Computed values

CsAs3O8 in C2/c was studied in HSE06, where its calculated VBM–CBM gap equals 4.7 eV.
Within r2SCAN, GaLi5Ge2O8 in Cc is found to have a calculated VBM–CBM gap of 4.2 eV.
Mg3Si4O10(O2) in Cc was studied in DD-RSH-CAM, where its calculated VBM–CBM gap equals 9.2 eV.
Within HSE06+D3, TaCsN2 in I-42d is found to have a calculated VBM–CBM gap of 3.3 eV. In the lab, TaCsN2 (Fd-3m) shows a band gap of 2.2 eV (powder, diffuse reflectance).
AlZnRb2F7 in Imma was studied in HSE06, where its calculated VBM–CBM gap equals 7.6 eV.
Within DD-RSH-CAM with spin-orbit coupling, MgZn3O4 in Cm is found to have a calculated VBM–CBM gap of 4.7 eV. As measured, Mg0.25Zn0.75O (alloy, wurtzite, P63mc) has a band gap of 3.8 eV (film, 300 K, optical absorption).
Rb3Br2Cl in P-3m1 was studied in HSE06, where its calculated VBM–CBM gap equals 5.7 eV.
Ti3SnO8 in Cmmm was studied in HSE06, where its calculated VBM–CBM gap equals 3.4 eV.
AlOF in Pnma was studied in HSE06, where its calculated VBM–CBM gap equals 7.3 eV.
Within HSE06, catangasite (TaGa3Ca3Si2O14) is found to have a calculated VBM–CBM gap of 5.9 eV.
Bi3O2F5 in Pnma was studied in HSE06, where its calculated VBM–CBM gap equals 4.6 eV.
La7Ga16ZrO36 in P1 was studied in r2SCAN, where its calculated VBM–CBM gap equals 0.6 eV.
Within HSE06, Sm2Ti2O7 in Fd-3m (remark: 4f levels left out) is found to have a calculated VBM–CBM gap of 4.5 eV. Measurements on it find a band gap of 3.5 eV.
Within HSE06, Mg3MoO6 in R-3 is found to have a calculated VBM–CBM gap of 3.8 eV.
AsTeSe in C2/m was studied in HSE06, where its calculated VBM–CBM gap equals 0.9 eV.
Within r2SCAN+rVV10, ilmenite BiNaO3 in R-3 is found to have a calculated VBM–CBM gap of 1.7 eV. In the lab, it shows a band gap of 2.6 eV.
Within HSE06, Ga2ZnSiAs4 in I-42m is found to have a calculated VBM–CBM gap of 1.7 eV.
Zr3Li4S8 in R-3m was studied in HSE06, where its calculated VBM–CBM gap equals 1.9 eV.
AgSbSe in Pnma was studied in HSE06 with spin-orbit coupling, where its calculated VBM–CBM gap equals 0.5 eV.
Within r2SCAN, Ca4Ti4O11 in Pm is found to have a calculated VBM–CBM gap of 0.0 eV.
Cd8Cu16Si7CSe24S8 in Cm was studied in r2SCANh, where its calculated VBM–CBM gap equals 1.5 eV.
Within G0W0 with spin-orbit coupling, GaIn3O6 in R-3 is found to have a calculated VBM–CBM gap of 3.4 eV.
Within G0W0 with spin-orbit coupling, GaGeS3 in P-31m is found to have a calculated VBM–CBM gap of 2.2 eV.
Within DD-r2SCANH with spin-orbit coupling, GaLiGe2Se6 in Cc is found to have a calculated VBM–CBM gap of 2.7 eV. Measurements on GaLiGe2Se6 (Fdd2) find a band gap of 2.64 eV.
Sc5As4Se in Immm was studied in r2SCAN, where its calculated VBM–CBM gap equals 0.0 eV.
CdTl2Te2 in P21/c was studied in HSE06, where its calculated VBM–CBM gap equals 1.4 eV.
MoSc3N4 in P2/c was studied in HSE06, where its calculated VBM–CBM gap equals 1.2 eV.
Within HSE06, AgGeSiP3 in Cm is found to have a calculated VBM–CBM gap of 0.3 eV.
Within G0W0 with spin-orbit coupling, Al2Mg2Se3S2 in P-3m1 is found to have a calculated VBM–CBM gap of 3.0 eV.
Within HSE06, Zn2Sn3O8 in P63mc is found to have a calculated VBM–CBM gap of 3.3 eV.
Within DD-r2SCANH with spin-orbit coupling, GaAgGe2Se6 in Cc is found to have a calculated VBM–CBM gap of 2.5 eV. Experiment gives GaAgGe2Se6 (Fdd2) an optical gap of 2.15 eV (single crystal, 300 K).
Pt3La2Si in Pmc21 was studied in revTPSS, where its calculated VBM–CBM gap equals 0.0 eV.